First-principles data

| Crystal | Symmetry | System | Theory | Remark | Result | lab value |
|---|---|---|---|---|---|---|
| KYSe2 | C2/m | - | r2SCAN meta-GGA | - | mean electronic relative permittivity 4.864; long-wavelength refractive index (mean over directions) 2.205 | - |
| Ag₂InSn | Amm2 | - | HSE06 hybrid DFT | doubtful: it includes the strain energy of another functional's geometry | formation energy 0.03 eV/atom | - |
| VCo3Ga4 | P4/mmm | - | MACE-MPA-0 (machine-learned potential) | - | elastic constant C44 102.1 GPa; Poisson's ratio (Hill average) 0.305; longitudinal speed of sound in a polycrystal 5.503 km/s; transverse speed of sound in a polycrystal 2.913 km/s; elastic Debye temperature 417.1 K | - |
| Ga₃BNAs₃ | Amm2 | - | BEEF-vdW | - | formation energy -0.11 eV/atom | - |
| TiGeSi | F222 | - | DFT (PBEsol) | - | computed band gap 0.00 eV | - |
| Cs₂N₃I | P4/mbm | - | DFT (PBEsol) | - | bulk modulus 15 GPa | - |
| Sb₂S₂Se | R-3m | -2.25% biaxial strain in the (0001) plane, other dimensions held | DFT-LDA | doubtful: it relaxed to a cell whose proportions differ from the given one's by over 8% | energy relative to the unstrained cell 11.09 meV/atom; mean in-plane stress, positive in tension -3.473 GPa | - |
| LaAlCO | R-3m | - | SevenNet-l3i5+D3(BJ) (machine-learned potential) | - | shear modulus (Hill average) 65.75 GPa; Young's modulus (Hill average) 168.9 GPa; elastic constant C11 203.1 GPa; elastic constant C12 76.91 GPa; elastic constant C13 97.83 GPa; elastic constant C33 228.6 GPa | - |
| Cu2In2S3Te | C2 | +3.6% shear strain between [100] and [010] | DFT (PBEsol) | without LO-TO splitting | highest zone-center phonon frequency 304 cm-1 | - |
| FrCsBaSrF₆ | F-43m | - | MS1 | - | volume 24.3 Å³/atom | - |
| Tl₂InH₃F₆ | C2/m | - | DFT-LDA | doubtful: it includes the strain energy of another functional's geometry | formation energy -1.78 eV/atom | - |
| Mg₂AuCu | P4/mmm | - | DFT-LDA | - | formation energy -0.37 eV/atom | - |
| PdAu₄Sn | C2/m | - | HSE06 hybrid DFT | - | density of states within about 0.2 eV of the Fermi level 0.258 states/eV per atom | - |
| rutile-type iridium oxide | - | - | DFT (PBEsol) | - | resistivity from phonons at 300 K (in the basal plane) 6.903 μΩ cm; resistivity from phonons at 300 K (along c) 11.08 μΩ cm; electron-phonon coupling constant λ 0.155; electrons' mean free path at 300 K 16.46 nm | resistivity = 28 μΩ cm (rutile, single crystal, in the basal plane, 300 K, resistivity), resistivity = 49 μΩ cm (rutile, single crystal, along c, 300 K, resistivity) |
| GaAl₆As₇ | R3m | - | vdW-DF3-opt2 | - | hole mass (harmonic mean over directions) 0.232 m_e | - |
| In₂Al₅As₄Bi₃ | R3m | +0.8% uniaxial strain along [1-100] | MACE-MPA-0 (machine-learned potential) | - | energy relative to the unstrained cell 0.248 meV/atom; uniaxial stress, positive in tension 0.346 GPa | - |
| SrSeO4 | I41/a | -0.75% biaxial strain in the (001) plane | r2SCAN meta-GGA | - | energy relative to the unstrained cell 0.749 meV/atom; mean in-plane stress, positive in tension -1.163 GPa | - |
| Mn₃PtC | P-4m2 | - | rev-vdW-DF2 | doubtful: it includes the strain energy of another functional's geometry | formation energy -0.16 eV/atom | - |
| Y₅SbBi₄ | Immm | - | DFT-LDA | doubtful: it includes the strain energy of another functional's geometry | formation energy -1.05 eV/atom | - |
| W2Co | Cmmm | - | DFT (PBEsol) | - | volume 13.8 Å³/atom | - |
| Ba₅Sb₃P | Cmc2₁ | - | DFT (PBEsol) | - | formation energy -1.05 eV/atom | - |
| K₂AuAs | Cmcm | - | PET-MAD-S 1.6 (machine-learned potential) | - | volume 29.4 Å³/atom | - |
| Zr₄AgZn | P4/mmm | - | MACE-MPA-0 (machine-learned potential) | - | elastic constant C44 64.93 GPa; Poisson's ratio (Hill average) 0.350; longitudinal speed of sound in a polycrystal 4.512 km/s; transverse speed of sound in a polycrystal 2.165 km/s; elastic Debye temperature 263.1 K | - |
| cubic diamond (carbon) | - | - | HSE06 hybrid DFT | - | computed band gap 5.36 eV | band gap = 5.3 eV (diamond, 298 K) |